Calculated properties

Crystal & Space group & System & Theory & Result & experimental value \\
\hline
θ-Al$_{2}$O$_{3}$ & C2/m & ε$_{biax}$ = -0.8% in the (001) plane & DFT-PBEsol & lattice parameter a 11.73 Å; lattice parameter b 2.899 Å; unit cell dimension c 5.665 Å; mass per unit volume 3.622 g/cm³; average nearest-neighbor distance ⟨d$_{NN}$⟩ 1.789 Å; shortest O nearest-neighbour distance 1.758 Å & Al2O3 (C2/m): a = 11.86, c = 5.63 Å (powder, X-ray diffraction, on the paper's own axes); unstrained Al2O3 (θ, C2/m): density 3.69 g/cm³ \\
vanadium cobalt nickel silicide (VCoNiSi$_{3}$) & R3m & +2.4% [0001] uniaxial strain & DFT-r2SCAN & mean ε$_{trans}$ -0.560 % & - \\
Hg4S2SeTe & R3m & - & Stillinger-Weber (force field) & elastic tensor component C$_{44}$ 17.45 GPa & - \\
ordered Sn$_{0.5}$Ge$_{0.5}$O & P4/nmm & - & DFT-HSE06 & calculated E$_{gap}$ 1.25 eV & - \\